formula	space group	case	method	result	observed
monoclinic B$_{4}$C	#8	-	RPBE	lattice constant a 8.828 Å; lattice constant b 5.637 Å; lattice constant c 5.088 Å; cell angle β 118.87 degrees	-
alpha-ZrSi	Pnma	-	GGA-PBE	volume 17.8 Å³/atom	volume 17.41 Å³/atom (diffraction)
δ3-MoN	-	-	B3LYP	spin moment of Mo 0.00 μB	-
α-GaF$_{3}$	-	-	r²SCAN	formation energy -2.88 eV/atom	formation enthalpy -1164 kJ/mol
spinel Fe$_{2}$ZnO$_{4}$	#227	-	r²SCAN	cohesive energy 4.80 eV per atom	-
tetragonal InCuTe$_{2}$	#122	-	vdW-DF-cx	longitudinal speed of sound 3.52 km/s; transverse speed of sound 1.78 km/s; Debye temperature 189 K	longitudinal speed of sound 3.516 km/s (polycrystal, 295 K, ultrasonic pulse-echo), transverse speed of sound 1.85 km/s (at room temperature, by ultrasonic pulse-echo, on a polycrystal), Debye temperature 191.4 K (low-temperature limit)
orthorhombic CdLi$_{2}$GeS$_{4}$	#31	structure from r2SCAN relaxation	G0W0 from HSE06	calculated band gap 4.30 eV	band gap 3.15 eV
geikielite (MgTiO3)	R-3	-	AM05	isotropic shear modulus 87.8 GPa; isotropic Young's modulus 224 GPa; isotropic Poisson's ratio 0.277; elastic constant C11 324 GPa; elastic constant C12 138 GPa; elastic constant C13 85.8 GPa	-
zinc-blende CuCl	F-43m	-	revPBE	formation energy -0.34 eV/atom	formation enthalpy -33 kcal/mol (298 K)
wurtz-stannite ZnCu$_{2}$SiS$_{4}$	-	-	r²SCAN+D4	calculated least direct gap 1.85 eV	smallest direct gap 3.39 eV (wurtz-stannite, single crystal, E perpendicular to c, extrapolated to 0 K, piezoreflectance)
chalcopyrite ZnGeAs$_{2}$	#122	-	HSE	Debye temperature 335 K	Debye temperature 263 K (from elastic constants)
zircon-type VCeO$_{4}$	-	-	B3LYP	volume 15.2 Å³/atom	volume 14.83 Å³/atom (diffraction)
Tl3AsSe3	R3m	-	r²SCANh	calculated least direct gap 1.46 eV	band gap 1.3 eV
Yb2CdS4	Fd-3m	-	r²SCAN+D3	formation energy -1.70 eV/atom	-
Rb3Nb2AsSe11	Cc	-	HSE	calculated band gap 2.02 eV	-
CoTa2O6	P42/mnm	-	r²SCAN+D4	spin moment of Co 2.57 μB	-
tetragonal InTlTe$_{2}$	#140	geometry optimized at the r²SCAN+rVV10 level	G0W0 from PBE	calculated band gap 1.01 eV	band gap 0.86 eV (indirect)
rock-salt YbAs	-	-	vdW-DF3-opt2	bulk modulus 63 GPa	bulk modulus 85 GPa (295 K, synchrotron powder X-ray diffraction under pressure)
monoclinic In$_{2}$Li$_{2}$SiS$_{6}$	#9	-	r²SCAN	volume 22.3 Å³/atom	volume 21.87 Å³/atom (296 K, diffraction)
cubic EuBa$_{2}$SbO$_{6}$	#225	-	r²SCAN	lattice constant a 8.514 Å	a = 8.489 Å
NaCl-type NaI	-	-	PBE0	Debye temperature 160 K	Debye temperature 164 K (rocksalt, calorimetric, low-temperature limit)
YIG (Fe$_{5}$Y$_{3}$O$_{12}$)	-	-	HSEsol	volume 11.5 Å³/atom	volume 11.84 Å³/atom (diffraction)
Ag5SbS4	Cmc21	-	GGA-PBEsol	lattice constant a 7.686 Å; lattice constant b 12.303 Å; lattice constant c 8.366 Å	a = 7.833, b = 12.458, c = 8.527 Å (single crystal, 293 K, single-crystal X-ray diffraction, on the paper's own axes)
AlTi$_{2}$C MAX phase	#194	-	vdW-DF3-opt2	formation energy -0.76 eV/atom	-